{"compound": "diyttrium tritelluride", "space_group": "#166", "system": "Yᵢ defect", "method": "r2SCAN+rVV10 with HSE06 band edges", "remark": "further charges may be stable", "number of unpaired spins in charge state +3": 0.00, "number of unpaired spins in charge state +2": 1, "number of unpaired spins in charge state +1": 0.00}
{"compound": "CrGeOS", "space_group": "R3m", "method": "r2SCAN+rVV10", "E_exf per unit area [meV Å⁻²]": 39.8, "E_exfol/atom [meV per atom]": 78, "monolayer density of states at the Fermi level [per eV per atom]": 0.32, "vacuum level shift ΔE_vac across the layer [eV]": 2.20, "monolayer thickness between outermost atomic centers [Å]": 4.56}
{"compound": "Ag₂HgS₄Si", "space_group": "#121", "system": "V_Ag defect", "method": "r2SCAN with HSE06 band edges", "ε(0/-1) − E_v [eV]": 0.09, "E_c − ε(0/-1) [eV]": 1.44}
{"compound": "ordered PbZr₀.₅Ti₀.₅O₃", "space_group": "#160", "system": "As_Ti defect", "method": "r2SCAN with HSE06 band edges", "ε(+1/-1) − E_v [eV]": 2.61, "E_c − ε(+1/-1) [eV]": 1.28}
{"compound": "sodium lead iodide (Na₂PbI₄)", "space_group": "#65", "system": "V_I defect, site 4g at 0.24 0 0", "method": "DD-RSH-CAM", "remark": "further charges may be stable", "ε(+1/0) − E_v [eV]": 2.82, "E_c − ε(+1/0) [eV]": 1.58, "ε(0/-1) − E_v [eV]": 3.18, "E_c − ε(0/-1) [eV]": 1.22}
{"compound": "monoclinic hafnium dioxide", "system": "migration of the cobalt interstitial, neutral, unpaired electrons: 1", "method": "CCSD(T) embedded in RPA+", "remark": "The program warned of embedding_open_shell_cut and embedding_orbital_count_uncertain; this method missed its lab check", "energy barrier for diffusion within the (1 0 0) plane [eV]": 2.10}
{"compound": "CdZn3O4", "space_group": "Pmn21", "system": "interstitial O, in the growth that favours it most", "method": "r2SCAN with HSE06 band edges", "formation energy with the Fermi level at midgap [eV]": 2.52}
{"compound": "Zr4N", "space_group": "Cmce", "system": "(010) surface, ending in Zr over Zr and N", "method": "r2SCAN meta-GGA", "displacement of surface zirconium atoms away from the middle of the slab [Å]": -0.09}
{"compound": "Ti₃Ru₄Zn intermetallic", "space_group": "#166", "system": "(101̄1) slab, outermost layer Ru, subsurface Ti, Ru, Ti, Ru and Ti", "method": "r2SCAN meta-GGA", "WF [eV]": 3.9}
{"compound": "As₄Cd₂Ge(100) surface", "space_group": "#62", "system": "outermost layer As, subsurface Cd₂As", "method": "r2SCAN meta-GGA", "surface energy per unit area [J m⁻²]": 0.5}
{"compound": "V4As3", "space_group": "C2/m", "system": "neutral V vacancy, site 4i at 0.35 0 0.56, V-rich", "method": "r2SCAN meta-GGA", "unrelaxed defect formation energy [eV]": 1.43, "change in total magnetization [Bohr magnetons]": 2.3}
{"compound": "ordered Hg₀.₅Cd₀.₅Se(100) surface", "space_group": "#31", "system": "outermost layer HgCdSe₂, subsurface HgCdSe₂, from the bulk band edges", "method": "HSE06 hybrid DFT", "ionization potential [eV]": 5.9}
{"compound": "molybdenum triboride(101̄1) surface", "space_group": "#166", "system": "outermost layer 2 B, subsurface Mo, 2 B and Mo", "method": "r2SCAN meta-GGA", "isotropic part of the surface stress tensor (positive for tension) [N/m]": 1.4}
{"compound": "α-quartz SiO2", "space_group": "P3221", "system": "F on O's site next to F on O's site", "method": "HSE06 hybrid DFT", "metastable ε(-1/-2) − E_v [eV]": 6.51, "metastable E_c − ε(-1/-2) [eV]": 1.28}
{"compound": "α-tin(II) oxide", "space_group": "#129", "system": "Y_Sn–N_O", "method": "HSE06 hybrid DFT", "remark": "N_O–Y_Sn(0) has rearranged away from the named sites", "pairing energy (N_O⁻¹ + Y_Sn⁺¹ -> (N_O-Y_Sn)⁰, > 0 is attractive) [eV]": 0.12}
{"compound": "Ca₃O₉Si₂Zr", "space_group": "#14", "system": "La_Ca defect, site 4e at 0.12 0.17 0.09, in the growth that favours it most", "method": "r2SCAN with HSE06 band edges", "formation energy with the Fermi level at midgap [eV]": -0.79}
{"compound": "CdGaSSb", "space_group": "#160", "system": "Ga_Cd defect, in the growth that favours it most", "method": "r2SCAN+rVV10 with HSE06 band edges", "remark": "further charges may be stable", "E_form at the VBM (q = +1) [eV]": 0.30, "E_form at the VBM (q = -1) [eV]": 2.04}
{"compound": "scandium ruthenium silicide (Sc₃RuSi₃)", "space_group": "#62", "system": "(101) slab, outermost layer Si, subsurface Sc, Sc and Si", "method": "r2SCAN meta-GGA", "WF [eV]": 3.8}
{"compound": "rubidium potassium palladium fluoride (RbK₂PdF₅)", "space_group": "#127", "system": "(101) slab, outermost layer F (out of RbPdF), subsurface F, K, K and F, from the bulk band edges", "method": "HSE06 hybrid DFT", "EA [eV]": 2.9}
{"compound": "O₉Te₄", "space_group": "#148", "method": "r2SCAN+rVV10", "calculated band gap E_g [eV]": 2.8}
{"compound": "Ba5Se4S", "space_group": "Immm", "system": "(001) surface, ending in half a plane of BaSe over BaSe and BaS, from the bulk band edges", "method": "r2SCAN+rVV10", "ionization potential [eV]": 4.6}
{"compound": "hexagonal La2O3", "space_group": "P-3m1", "system": "Ge on La's site next to Ge on La's site", "method": "r2SCAN meta-GGA", "metastable ε(+2/+1) − E_v [eV]": 2.74, "metastable ε(+1/0) − E_v [eV]": 1.66, "metastable ε(0/-1) − E_v [eV]": 3.63, "metastable ε(-1/-2) − E_v [eV]": 2.15}
{"compound": "ScI3", "space_group": "R-3", "system": "interstitial Sc", "method": "HSE06 hybrid DFT", "remark": "further charges may be stable", "ε(+3/+2) − E_v [eV]": 1.33, "E_c − ε(+3/+2) [eV]": 1.72, "ε(+2/+1) − E_v [eV]": 2.35, "E_c − ε(+2/+1) [eV]": 0.69, "ε(+1/0) − E_v [eV]": 2.61, "E_c − ε(+1/0) [eV]": 0.44}
{"compound": "α-lanthanum disulphide", "space_group": "#14", "method": "r2SCAN meta-GGA", "atomic volume [Å³ per atom]": 23, "measured": "LaS2 (Pnma): volume 22.93 Å³/atom (diffraction)"}
{"compound": "L21 InPd₂Y", "system": "neutral V_Pd defect, Pd-rich", "method": "r2SCAN meta-GGA", "unrelaxed defect formation energy [eV]": 1.21, "change in total magnetization [Bohr magnetons]": 0.0}
{"compound": "calcium iridium silicide (CaIr₃Si₇)", "space_group": "#167", "system": "(112̄3) slab, outermost layer Si, subsurface 2 Si", "method": "r2SCAN meta-GGA", "WF [eV]": 4.7}
{"compound": "zirconium silver antimonide (Zr₅AgSb₃)", "space_group": "#193", "system": "(101̄1) slab, outermost layer Ag, subsurface Zr", "method": "r2SCAN meta-GGA", "WF [eV]": 3.7}
{"compound": "C15H13F", "space_group": "Cc", "system": "self-trapped hole", "method": "r2SCAN+rVV10", "polaron self-trapping energy [eV]": 0.14, "energy level above the valence band maximum [eV]": 0.32, "strain energy of the distorted lattice [eV]": 0.18}
{"compound": "Rb2Nb6VCl18", "space_group": "R-3", "system": "(01-12) surface, ending in Rb over Cl, from the bulk band edges", "method": "r2SCAN+U", "EA [eV]": 3.3}
{"compound": "SmIr2Si2", "space_group": "I4/mmm", "system": "dilute Y solute", "method": "r2SCAN meta-GGA", "remark": "it replaces Sm; with a chemical potential of -2.93 eV for the replaced atom", "enthalpy of dissolution of the solute from its elemental form [eV]": -2.94}
{"compound": "BaSr4O5", "space_group": "C2/m", "system": "(31-2) surface, ending in BaSr4O5 over BaSr4O5, from the bulk band edges", "method": "HSE06 hybrid DFT", "EA [eV]": 0.1}
{"compound": "In3AsP2", "space_group": "Cc", "system": "S on P's site, site 4a at 0.38 0.42 0.13", "method": "HSE06 hybrid DFT", "ε(+1/0) − E_v [eV]": 1.07, "E_c − ε(+1/0) [eV]": 0.00}